Simulation summary

NbZr3N4 [#123]
functional: DFT (PBE)
atomic volume: 12 Å³/atom

anatase titanium dioxide [#141]
functional: DFT (PBE)
atomic volume: 12 Å³/atom
measured: volume = 11.17 Å³/atom (diffraction)

L12 PdCu3 [#221]
functional: DFT (PBEsol)
atomic volume: 12 Å³/atom
measured: volume = 12.56 Å³/atom (diffraction)

InB2N3 [#156]
functional: DFT (PBEsol)
atomic volume: 9 Å³/atom

BGaAs2 [#115]
functional: DFT (PBE)
atomic volume: 19 Å³/atom

fluorite-type AuGa2
functional: r2SCAN meta-GGA
atomic volume: 19 Å³/atom
measured: volume = 18.57 Å³/atom (diffraction)

spinel magnesium orthosilicate
functional: PET-MAD-S 1.6 (machine-learned potential)
atomic volume: 9 Å³/atom
measured: volume = 9.36 Å³/atom (diffraction)

B2 TiRu
functional: r2SCAN meta-GGA
atomic volume: 14 Å³/atom
measured: volume = 14.42 Å³/atom (diffraction)

Cu3Au-type Pt3Sn, at 2 GPa
functional: r2SCAN meta-GGA
atomic volume: 16 Å³/atom
measured: Pt3Sn (Pm-3m) at ambient pressure: volume = 16.00 Å³/atom (diffraction)

TaMo2 [#139]
functional: EAM (force field)
atomic volume: 16 Å³/atom

L12 Pd3Au [#221]
functional: PET-OMAD-S (machine-learned potential)
atomic volume: 15 Å³/atom

Si2GeC [#115]
functional: PET-OMAD-S (machine-learned potential)
atomic volume: 15 Å³/atom

CoTi2 [#225]
functional: DFT (PBE)
atomic volume: 16 Å³/atom
measured: CoTi2 (Fd-3m): volume = 12.70 Å³/atom (diffraction)

rocksalt titanium carbide, (110) biaxial strain, ε = +1.6%
functional: PET-OMAD-S (machine-learned potential)
atomic volume: 10 Å³/atom
measured: unstrained TiC (Fm-3m): volume = 10.13 Å³/atom (diffraction)

Ag (silver) [#225], (001) biaxial strain, ε = -1.5%
functional: EAM (force field)
atomic volume: 17 Å³/atom
measured: unstrained Ag (Fm-3m): volume = 17.05 Å³/atom (293 K, diffraction)

TiMoN2 [#44], (001) biaxial strain, ε = -1.6%
functional: r²SCAN+rVV10
atomic volume: 10 Å³/atom

fcc copper
functional: DFT (PBEsol)
atomic volume: 11 Å³/atom
measured: volume = 11.81 Å³/atom (diffraction)

Ir3Si [#221]
functional: MACE-MPA-0 (machine-learned potential)
atomic volume: 14 Å³/atom

CuAl [#156]
functional: EAM (force field)
atomic volume: 14 Å³/atom
measured: CuAl (C2/m): volume = 14.03 Å³/atom (diffraction)

Sr4SO3 [#221]
functional: DFT-LDA
atomic volume: 19 Å³/atom

Al2PAs [#160]
functional: DFT-LDA
atomic volume: 21 Å³/atom

γ-titanium aluminide [#123]
functional: DFT (PBEsol)
atomic volume: 16 Å³/atom

BN (boron nitride) [#42], (010) biaxial strain, ε = +0.5%
functional: vdW-DF-cx
atomic volume: 9 Å³/atom
measured: unstrained BN (F-43m): volume = 5.91 Å³/atom (diffraction)

β-lutetium pyrosilicate
functional: DFT (PBEsol)
atomic volume: 13 Å³/atom
measured: volume = 12.51 Å³/atom (293 K, diffraction)

YScGaN3 [#156]
functional: PET-MAD-S 1.6 (machine-learned potential)
atomic volume: 12 Å³/atom

Cd2SSe [#115], +2% [001] uniaxial strain
functional: Stillinger-Weber (force field)
atomic volume: 26 Å³/atom

LaAl2Ge2 [#164], +1% [0001] uniaxial strain
functional: AM05
atomic volume: 22 Å³/atom
measured: unstrained LaAl2Ge2 (P-3m1): volume = 22.43 Å³/atom (diffraction)

YTe (yttrium monotelluride) [#187]
functional: DFT (PBEsol)
atomic volume: 28 Å³/atom
measured: YTe (Fm-3m): volume = 28.57 Å³/atom (diffraction)

rocksalt calcium selenide
functional: PET-OMat-S (machine-learned potential)
atomic volume: 27 Å³/atom

ZrSiC2 [#156], (0001) biaxial strain, ε = -4.5%
functional: DFT (PBEsol)
atomic volume: 13 Å³/atom

Cd2C [#225]
functional: PET-MAD-S 1.6 (machine-learned potential)
atomic volume: 17 Å³/atom

Al2GaN3 [#139]
functional: rev-vdW-DF2
atomic volume: 9 Å³/atom